r²SCAN gives CsAgTe2 (#129) a theoretical band gap of 0.00 eV.
DD-RSH-CAM with spin-orbit coupling gives PbSiSe3 (#14) a theoretical band gap of 2.23 eV.
HSE gives Cs2GeXeF6 (#139) a theoretical band gap of 7.81 eV.
HSE gives Rb3VTe4 (I-43m) a theoretical band gap of 1.49 eV.
HSE gives NaPbBiTe3 (#44) a theoretical band gap of 0.40 eV.
HSE gives La2SeS2 (Pnma) a theoretical band gap of 1.26 eV.
HSE predicts that CaBi2Te4 (#166) has a theoretical band gap of 0.95 eV.
Experiment gives InAs0.50Sb0.50 (alloy, zinc blende, F-43m) a band gap of 0.11 eV (film, 5 K, magneto-infrared transmission). HSE06+D3 gives In2SbAs (Pmc21) a theoretical band gap of 0.41 eV.
Experiment gives Rb3Sb2Br9 (P-3m1) an optical gap of 2.48 eV. r²SCAN predicts that Rb3Sb2Br9 (P-3m1) has a theoretical band gap of 2.08 eV.
HSE gives Si2N3H (#36) a theoretical band gap of 6.58 eV.
HSE predicts that Cs3SrTlPb3 (#36) has a theoretical band gap of 0.91 eV.
r²SCAN predicts that KRh3B2 (#191) has a theoretical band gap of 0.00 eV.
HSEsol gives CsNaHgCl4 (#82) a theoretical band gap of 4.61 eV.
PBE0 predicts that cubic perovskite CsCdF3 (#221) has a theoretical band gap of 6.12 eV.
HSE gives Cs3SrBr5 (C2/c) a theoretical band gap of 5.46 eV.
r2SCAN+D4 predicts that LaMoSbO6 (P-421m) has a theoretical band gap of 3.29 eV.